DFT results

Ge1 O6 Sr1 Ti2 (P4mm, tetragonal) / GGA-PBEsol / lowest zone-center optical phonon frequency (negative if imaginary) 64.16 cm^-1 / average high-frequency dielectric constant 5.424 / long-wavelength index of refraction (isotropic average) 2.329 / optical birefringence (extraordinary minus ordinary) -0.110
Cu3 Na1 O2 (R-3m, rhombohedral) / GGA-PBEsol / D_calc 4.753 g/cm^3 / mean nearest-neighbor separation 1.882 Å / unit-cell parameter a 5.992 Å
As1 Ga1 In2 Sb2 (Imm2, orthorhombic) / GGA-PBEsol / bulk modulus B0 49 GPa
ordered PbS0.75Se0.25 (R-3m, rhombohedral), +3% shear, axes [1-100] and [0001] / GGA-PBE / E_strain 3.202 meV atom⁻¹ / shear stress τ 1.217 GPa
Cd2 Cr1 O4 (I4/mmm, tetragonal) / r²SCAN / magnetic moment 0.3 μB per atom
F8 Na3 Pa1 (I4/mmm, tetragonal), uniaxial strain ∥ [001]: +1.2% / r²SCAN (remark: without LO-TO splitting) / highest-frequency Γ mode without LO–TO splitting 540 cm^-1
Cl6 K2 Rb1 Sb1 (Fm-3m, cubic) / GGA-PBEsol / cell volume per atom 36 Å³ per atom
GeSb2S4 (R-3m), +1% biaxial strain in the (0001) plane, other dimensions held / r2SCAN+rVV10 / electronic density of states near the Fermi level (within about 0.2 eV) 0.372 states/eV per atom / E_strain 2.317 meV atom⁻¹ / mean in-plane stress (negative in compression) 1.563 GPa
ordered Hf0.25Ti0.75O2 (Immm, orthorhombic) / r²SCAN / formation energy -3.4 eV per atom
C2 Nb2 S1 Ta2 Te1 (Pmm2, orthorhombic), uniaxial strain ∥ [010]: +2% / revPBE / cell volume per atom 15 Å³ per atom
Co1 Fe1 (Pm-3m, cubic) / revPBE / formation energy -0.1 eV per atom
rock-salt TiC (Fm-3m, cubic), +3% biaxial (111) strain at constant perpendicular cell length / MEAM (force field) (remark: without LO-TO splitting) / highest-frequency Γ mode without LO–TO splitting 697 cm^-1
Fe1 Mn4 O8 Zn1 (F-43m, cubic) / PBE+U / maximum local spin moment 4.180 μ_B
Ga1 O3 Y1 (C2/m, monoclinic) / MACE-MPA-0+D3(BJ) (machine-learned potential) / bulk modulus B0 129 GPa
Cr3 Na1 O8 V2 (Cm, monoclinic) / r²SCAN / magnetic moment 0.2 μB per atom
Mg3CdO4 (Pm-3m), +2% biaxial strain in the (110) plane / PET-OMAD-S (machine-learned potential) / cell volume per atom 11 Å³ per atom
Re4 S3 Se2 Te3 (P3m1, trigonal) / LDA / electronic density of states near the Fermi level (within about 0.4 eV) 0.758 states/eV per atom
Cu2GaAlO4 (P-3m1), +0.5% uniaxial strain along [11-20] / GGA-PBEsol (remark: doubtful) / orientationally averaged effective hole mass (harmonic average) 3.262 mₑ
O10 Ta3 V1 (Amm2, orthorhombic), +1.6% biaxial (001) strain at constant perpendicular cell length / r²SCAN / mean in-plane stress (negative in compression) 3.279 GPa
columbite-type SnO2 / rigid-ion Morse (force field) (remark: without LO-TO splitting) / highest-frequency Γ mode without LO–TO splitting 824 cm^-1; vs expt.: SnO2 (rutile, P42/mnm): highest zone-centre phonon 777 cm⁻¹ (single crystal, B2g mode)
Co1 O3 Sc1 (P6_3/mmc, hexagonal), pressure: 3 GPa / r²SCAN / magnetic moment 0.4 μB per atom
2H-WS2, uniaxial strain ∥ [11-20]: -1.5% / GFN1-xTB (tight binding) (remark: doubtful: it relaxed to a cell whose proportions differ from the given one's by over 8%) / computed band gap Eg 1.8 eV; vs expt.: unstrained WS2 (layer-type, P63/mmc): band gap 1.35 eV
zhangpeishanite (BaFCl), uniaxial strain ∥ [110]: +0.5% / AM05 / cell volume per atom 24 Å³ per atom; vs expt.: unstrained BaFCl (P4/nmm): volume 23.56 Å³/atom (diffraction)
Cu1 Mo2 Ru1 (P4mm, tetragonal) / GGA-PBEsol / electronic density of states near the Fermi level (within about 0.2 eV) 1.014 states/eV per atom / avg. Fermi velocity vF 2.595 10⁵ m/s / direction-averaged Drude plasma frequency 4.072 eV / ab-plane unscreened plasma frequency 4.037 eV / Drude plasma frequency for light polarized along c 4.142 eV / direction-averaged resistivity scaling figure of merit (ρ0λ) 9.813 10⁻¹⁶ Ω m²
N2 Si1 Zn1 (R3m, rhombohedral), (0001) plane strained biaxially by -1.2% / LDA / cell volume per atom 10 Å³ per atom
As3 Bi1 Fe4 Li4 (P4mm, tetragonal), ferromagnetic (100) sheets with alternating magnetization / AM05 / magnetic moment 0.0 μB per atom
cubic PbHfO3, input space group Pmmm, No. 47 / WC (remark: doubtful: it includes the strain energy of another functional's geometry) / ΔE relative to Pm-3m 0.01 meV atom⁻¹
ordered SnS0.5Se0.5, 2D form, uniaxial strain of +1.2% parallel to the shortest primitive vector / SCAN / computed minimum direct energy gap 1.351 eV
Ga4AlP5 (I-4m2) / GFN1-xTB (tight binding) (remark: without LO-TO splitting) / highest-frequency Γ mode without LO–TO splitting 395 cm^-1
GaAs (P63/mmc) / RPBE / electronic density of states near the Fermi level (within about 0.2 eV) 0.479 states/eV per atom / E − EZB 377.6 meV atom⁻¹
Fe7Co4Pt3 (P4/mmm) / GGA-PBE / D_calc 11.39 g/cm^3 / mean nearest-neighbor separation 2.536 Å / unit-cell parameter a 2.783 Å / unit-cell edge length c 22.80 Å / mean bond length between the Pt site and its 12 nearest neighbours 2.724 Å
Al1 Au6 F12 Ga1 (R-3m, rhombohedral) / GGA-PBEsol / unit-cell parameter a 6.452 Å / unit-cell edge length c 23.16 Å / D_calc 8.987 g/cm^3 / mean nearest-neighbor separation 2.035 Å